Computed values

[hybrid DFT (HSE06)] Hf2ZrSeS5, 2D sheet: E_vac − E_CBM = 4.92 eV
[PET-OMat-S (machine-learned potential)] Al4AsP3 (space group P-43m): isotropic aggregate VP = 7.217 km/s, polycrystalline transverse sound velocity = 4.110 km/s, θD^el = 489.1 K
[r2SCAN+rVV10] GeBi4Te7 (space group P-3m1, no. 164), neutral point defect Te_Bi (site 1 of 2), 36 atoms per supercell: calculated largest spacing between adjacent energy levels near the Fermi level = 0.646 eV, calculated ε(lowest unoccupied) − ε(highest occupied) = 0.000 eV [measured: undoped GeBi4Te7 (P-3m1): band gap = 0.21 eV (electrical resistivity)]
[HSE06@PBE] lead bromide (space group P63mc, no. 186), 2D sheet, 2L: calculated energy gap = 3.54 eV [measured: bulk PbBr2 (Pnma): optical gap = 3.97 eV (8 K, polarized reflectance)]
[DFT (PBE)] OsSbSe (space group P21/c, no. 14), (010) face, d_slab = 6.3 Å: calculated energy gap = 0.22 eV
[PBE+D3] InGaSb2 (space group P3m1, no. 156), point defect Si_Sb (next to 3 Ga and 1 In), 1 of 18 replaced: calculated ε(lowest unoccupied) − ε(highest occupied) = 0.000 eV
[DFT (PBEsol)] copper(II) selenide (space group P63/mmc, no. 194): formation energy from the elements = -0.01 eV per atom [measured: CuSe (α, P63/mmc): formation enthalpy = -39.5 kJ/mol (298.15 K, direct synthesis calorimetry)]
[CHGNet 0.3.0 (machine-learned potential)] Sc4CdPb (space group P-6m2), (11-20) surface, 10.0 Å film: surface energy σ = 0.61 J m⁻²
[HSE06@PBE] Ge2N2O (space group Cmc21, no. 36), (110) face, d_slab = 19.7 Å: calculated minimum vertical band gap = 3.569 eV
[LAK] Ga3Al2Sb5 (space group Cm, no. 8), neutral point defect V_Sb (site 4 of 5), 30 atoms per supercell (remark: doubtful: the moment doesn't fit the electron count, so bands are partly filled on this k-mesh): net spin magnetisation per cell = 0.667 Bohr magnetons, largest atomic spin magnetic moment = 0.124 Bohr magnetons
[MACE-MPA-0 (machine-learned potential)] CrCoCu (space group Imm2, no. 44), (100) face, d_slab = 6.2 Å: surface energy σ = 2.09 J m⁻²
[DFT (PBEsol)] Mo (space group Im-3m), W substituting for Mo, 1 in 32: length of lattice vector a = 3.132 Å, mean distance between the dopant and its 8 nearest neighbours = 2.715 Å, relative variation of the volume per atom = 0.090 %
[WC] Sn2S3Te (space group R-3m, no. 166): calculated energy gap = 0.00 eV
[AM05] Ti4Al2CN (space group P-3m1, no. 164), point defect Ga_Al, 25% Ga-doped: density of states within about 0.4 eV of the Fermi energy = 0.412 states/eV per atom
[DFT (PBEsol)] SrPbHfTiO6 (space group I-4), V substituting for Ti, 1 in 4: calculated largest spacing between adjacent energy levels near the Fermi level = 1.824 eV, calculated ε(lowest unoccupied) − ε(highest occupied) = 0.000 eV
[revPBE] gold diantimonide (space group Pa-3, no. 205), (001) face, d_slab = 13.6 Å (remark: doubtful: it includes the strain energy of another functional's geometry): surface energy σ = 0.35 J m⁻²
[PW91] Pd3In, (100) film, about 8 Å thick ({110} on the underlying tetragonal axes), with Tl for the outermost In: work function φ = 4.62 eV
[DFT (r2SCAN)] CrAlO2Cl2 (space group Pmm2, no. 25), 2D sheet, 2L: net magnetic moment μ = 0.50 μB/atom
[HSE06@PBE] GeSi2O6 (space group C2, no. 5), point defect N_O (site 3 of 3), 4.17% N-doped: calculated ε(lowest unoccupied) − ε(highest occupied) = 3.066 eV, net spin magnetisation per cell = 1 Bohr magnetons, largest atomic spin magnetic moment = 0.297 Bohr magnetons
[DFT (LDA)] WMoSi4 (space group Cmmm, no. 65): V/N = 13.1 Å³/atom
[DFT (PBE)] ZrTi3B8 (space group P6/mmm, no. 191): formation energy from the elements = -1.02 eV per atom
[hybrid DFT (HSE06)] ScAlN2 (space group P3m1): calculated energy gap = 4.57 eV
[MACE-MPA-0 (machine-learned potential)] Ga6Te2SeS3, 2D sheet (remark: doubtful: the cell and its end members may not have kept one structure): enthalpy of mixing from the two-dimensional end members Ga2SeS and Ga2TeS of the same structure type = -3.215 meV atom⁻¹
[PBEsol+D3(BJ)] α-NaFeO2-type potassium bismuth sulfide, (11-20) face, d_slab = 4.2 Å: IP = 4.33 eV